r2SCAN run on Zr4SnC3 (P63/mmc) finished: cell volume per atom = 16 Å3/atom
r2SCAN run on Zr3Ni2Zn (Fd-3m) (remark: the magnetic order is undecided) finished: max. atomic moment = 0.21 μ_B, μ_0M = 0.13 T, absolute value of the spin polarization at E_F = 5 %, E(lowest non-FM order) − E(FM) = 2 meV per magnetic atom
r2SCAN run on MgCr2Pd5Pt4 (P4/mmm) finished: B_0 = 182 GPa
HSEsol run on K8Ba8Nb8TeS31 (Pm) finished: computed E_gap = 2.8 eV
r2SCAN run on Hf3GeO8 (I-42m) finished: heat of formation = -3.3 eV atom⁻¹
r2SCAN run on BaBeO2 (I-42d) finished: computed E_gap = 4.1 eV
r²SCAN+U run on monoclinic nickel(II) tungstate, neutral O vacancy finished: vacancy-induced change in total magnetic moment = 0.00 μ_B
r2SCAN run on NaScTi2Se2S4 (C2/m) finished: crystal density = 3.20 g/cm3, ΔE vs. competing phases = 25 meV/atom, atomisation energy per atom = 4.76 eV atom⁻¹
r²SCAN+rVV10 run on RuTeSe (P213), (110) surface finished: surface formation energy = 1.4 J m⁻²
r²SCAN+rVV10 run on elemental silver (P-3m1) finished: crystal density = 9.75 g/cm3, ΔE vs. competing phases = 94 meV/atom, atomisation energy per atom = 3.08 eV atom⁻¹, density of states at the Fermi energy = 0.25 per eV per atom [lab value: Ag (Fm-3m): density 10.5 g/cm³ (pure), cohesive energy 2.95 eV per atom (0 K)]
r²SCAN+D4 run on Nb5Sb9Se20 (P1) finished: computed E_gap = 0.0 eV
rev-vdW-DF2 run on Si15As16P2S15 (P1) finished: cell volume per atom = 23 Å3/atom
r²SCAN+U+rVV10 run on Fe2Cr4O15 (C2) finished: heat of formation = -1.5 eV atom⁻¹
HSEsol run on Ag2CdSiSe3S (Cm) finished: computed minimum vertical gap between the valence and conduction bands = 1.54 eV, computed band gap in the presence of spin-orbit coupling = 1.44 eV, crystal density = 5.40 g/cm3, ΔE vs. competing phases = 25 meV/atom
HSE06 run on beta-lithium gallium oxide finished: computed E_gap = 5.1 eV [lab value: band gap 5.2 eV]
HSE06 run on elpasolite CABB finished: computed E_gap = 2.1 eV [lab value: band gap 2.19 eV (elpasolite (double perovskite), powder, indirect)]
HSE06 run on Ac2Si2S7 (P41212) finished: heat of formation = -1.4 eV atom⁻¹
r2SCAN run on Ca3Al2Hf2SiO12 (I4122) finished: B_0 = 140 GPa
r²SCAN for the defects, against the other code's G0W0 band edges run on zeta-niobia finished: p-type Fermi-level pinning energy relative to the G₀W₀ valence band maximum = 1.94 eV, n-type Fermi-level limit below the G₀W₀ conduction band edge = -0.37 eV
r2SCAN run on Na7Be8MnSiO4(AsO4)7 (I-4), (100)-oriented surface (remark: perhaps lowered by a distortion) finished: surface formation energy = 1.2 J m⁻²
r²SCAN+rVV10 run on Sc6O5F8 (Cm), (20-1)-oriented surface finished: surface formation energy = 0.6 J m⁻²
r2SCAN run on HgBeSe2 (I-42d), (114)-oriented surface finished: surface formation energy = 0.4 J m⁻²
r2SCAN run on Y3Pd12Bi (P4/mmm) finished: cell volume per atom = 17 Å3/atom
r2SCAN run on Pd2Zn5 (Ibam) finished: crystal density = 8.91 g/cm3, ΔE vs. competing phases = 66 meV/atom, atomisation energy per atom = 2.55 eV atom⁻¹, density of states at the Fermi energy = 0.29 per eV per atom
r2SCAN run on HfTa2N2 (R-3m) finished: net magnetic moment μ = 0.0 μB per atom
r²SCAN+rVV10 run on double perovskite Sr2CaMoO6 finished: computed E_gap = 2.8 eV [lab value: band gap 2.7 eV (powder, diffuse reflectance)]
r²SCAN+rVV10 run on Zr5Te6 (P63/mmc) finished: heat of formation = -1.0 eV atom⁻¹
r2SCAN run on LuNi (I41/amd) finished: heat of formation = -0.4 eV atom⁻¹ [lab value: LuNi (Pnma): formation enthalpy -94.59 kJ/mol (powder, high-temperature direct synthesis calorimetry)]
r²SCAN+rVV10 run on YCd2AsSe2 (R3m) finished: crystal density = 5.60 g/cm3, atomisation energy per atom = 3.66 eV atom⁻¹
r2SCAN run on Ta2Co3Si2 (R3m) finished: max. atomic moment = 1.39 μ_B, μ_0M = 0.37 T, absolute value of the spin polarization at E_F = 93 %, E(lowest non-FM order) − E(FM) = 26 meV per magnetic atom
r²SCAN+rVV10 run on LaAsS (Pnma) finished: B_0 = 79 GPa
HSE06 run on B2S2O9 (C2) finished: computed E_gap = 9.1 eV